Simulation summary

With PBEsol, we obtain for fluorite-type BaF2 ((110) plane strained biaxially by -0.8%) a volume of 19.4 A^3/atom. When unstrained BaF2 (Fm-3m) is measured, the volume is 19.86 Å³/atom (diffraction).
With PBEsol, we obtain for CdSSeZn (No. 115) (lattice fixed to that of MgZnSSe) a lowest zone-centre optic mode frequency (negative when imaginary) of 37.74 1/cm.
Calculations on Rb2ScSe4Y (No. 10) (uniaxial strain ε = +1.2% along [001]) with evGW@r²SCAN yield a theoretical energy band gap of 3.79 eV.
With HSE06, we obtain for HfTiAl2 (P4/mmm) a theoretical energy band gap of 0.00 eV.
Calculations on AlRu (No. 123) with PBEsol yield a volume of 13.2 A^3/atom. In the lab, AlRu (Pm-3m) shows a volume of 13.39 Å³/atom (diffraction).
With HSE06, we obtain for Ga5Nb2Zn (No. 65) a theoretical energy band gap of 0.00 eV.
With PBEsol, we obtain for SrZn (Cmcm) (on the lattice of SrAl) an electron-phonon coupling parameter of 0.475 and an electron mean free path at room temperature of 5.474 nm.
With r²SCAN, we obtain for Ni3Pd (No. 69) a density of electronic states g(E) within roughly 0.4 eV on either side of the Fermi level of 1.183 states/eV per atom, a spin polarisation of the electronic states near the Fermi level of -76.26 % and a largest atomic spin magnetic moment of 0.856 Bohr magnetons.
With HSE06+BSE, we obtain for Br6HfLi2 (No. 162) a binding energy of the first direct exciton of 1.496 eV, an E_X (lowest bright state) of 3.283 eV and a n_BSE(589 nm) of 2.095.
With r²SCAN, we obtain for InMg4NbO8 (No. 216) an E_form of -2.77 eV/atom.
With PBEsol, we obtain for BGa3P4 (No. 160) (uniaxial strain ε = -1% along [0001]) (remark: doubtful) a relative permittivity ε_r (electronic contribution, averaged over directions) of 10.70 and a direction-averaged n(0) of 3.271.
Calculations on Au4PbSb4Sn (No. 12) with AM05 (remark: doubtful: it includes the strain energy of another functional's geometry) yield an E_form of 0.07 eV/atom.